Calculated properties

HoTlTe2 (R-3m, #166) by the study of doping limits (r²SCAN+rVV10, against HSE06's band edges) => n-type Fermi-level limit below E_C 0.40 eV, Fermi-level limit for hole doping, measured upward from the top of the valence band -1.13 eV
Pr2O2S (P-3m1, #164) by r2SCAN => heat of formation -3.3 eV/atom; vs expt.: formation enthalpy = -1743 kJ/mol (powder, average of compiled experimental values)
Sc4CNS2 (P2/m, #10) by r²SCAN+rVV10 => heat of formation -1.9 eV/atom
rock salt PbPo, atoms: as cut, against: Si by G0W0@r²SCAN => computed fundamental band gap from G₀W₀ 0.73 eV
RuMn3Ta2 (P6_3/mmc, #194), (21-30) facet by r2SCAN => E_vac − E_F 4.0 eV
β-Al2SrO4 (P6_322, #182) by r²SCAN+rVV10 => atomic volume 14 Å^3/atom; vs expt.: Al2SrO4 (P21): volume = 13.71 Å³/atom (diffraction)
CuGa2AsTe2 (I-4m2), (100) surface by r²SCAN+rVV10 => surface energy γ 0.7 J/m²
In16Sc15PrS48 (P1, #1) by HSE06+D3 => crystallographic density D_x 3.85 g/cm³, energy above the lowest-energy combination of other phases 60 meV per atom
Gd3TlO (Pm-3m), (111) surface by r²SCAN+rVV10 => surface energy γ 1.2 J/m²
CuPd2Mg (I4/mmm, #139) by r2SCAN => compression modulus 136 GPa
NbSeCl3 (P2/c, #13) by r²SCAN+rVV10 => crystallographic density D_x 3.73 g/cm³, energy above the lowest-energy combination of other phases -6 meV per atom, cohesive energy per atom 4.08 eV/atom
Zn(C4H6N2)(HPO3) (P2_1/c, #14) by r²SCAN+rVV10 => heat of formation -0.6 eV/atom
VSe7F48 (R-3) by HSE06+D3 => crystallographic density D_x 3.06 g/cm³, energy above the lowest-energy combination of other phases 36 meV per atom
GdNiIn5 (P4/mmm) by r2SCAN => heat of formation -0.4 eV/atom
GaHf2N (P6_3/mmc, #194), dilute Cu impurity by r2SCAN => Cu solution energy E_sol 0.54 eV, ΔH_sol(Cu) at saturation 0.73 eV, change in crystal volume on incorporating a single copper impurity -0.7 Å^3, enthalpy of solution at saturation relative to that from the pure element 0.19 eV
ordered TbGe0.25Si0.75 (Pmm2, #25) by r2SCAN => atomic volume 22 Å^3/atom